Simulation summary

PdSe2 (Pa-3), (010) surface, 12.5 Å film by DFT (PBEsol) => electron work function 5.01 eV [expt.: PdSe2 (puckered pentagonal layered, Pbca): work function = 4.88 eV (film, 20 layers, Kelvin probe force microscopy)]
Co, slab cut parallel to the (001) plane, about 14 Å thick, with Ni for the outermost Co by DFT (PBE) => electron work function 4.79 eV
ZrSi<sub>2</sub>, slab cut parallel to the (001) plane, about 9 Å thick by DFT (PBE) => electron work function 4.30 eV
Cr3Te2Se (P-6m2), (11-20) surface, 5.7 Å film by DFT (PBE) => electron work function 4.12 eV
Ni<sub>3</sub>Sn<sub>4</sub> (C2/m), (110) slab, 7.8 Å film by DFT (LDA) => electron work function 4.68 eV
Ti<sub>2</sub>MoAl (Fm-3m), (110) slab, 11.1 Å film by DFT (PBE) => electron work function 4.39 eV
Cu3Au-type VPt<sub>3</sub>, (111) slab, 6.7 Å film by DFT (PBE) (remark: doubtful) => electron work function 5.17 eV
TiS, (11-20) film, about 8 Å thick, with O for the outermost S by DFT (r2SCAN) (remark: doubtful) => electron work function 2.98 eV
GdFe<sub>2</sub>Ge<sub>2</sub> (I4/mmm), (100) slab, 4.0 Å film by DFT (PBEsol) => electron work function 4.21 eV
ScHf<sub>4</sub>N<sub>5</sub> (I4/m), (001) slab, 4.5 Å film by DFT (PBE) => electron work function 2.82 eV
YInN2 (P4/nmm), (100) surface, 5.2 Å film by DFT (PBEsol) => electron work function 3.66 eV
Li<sub>2</sub>GaPTe, slab cut parallel to the (110) plane, about 10 Å thick (on the ordered crystal's own axes), with Ag for the outermost Li by revPBE => electron work function 4.58 eV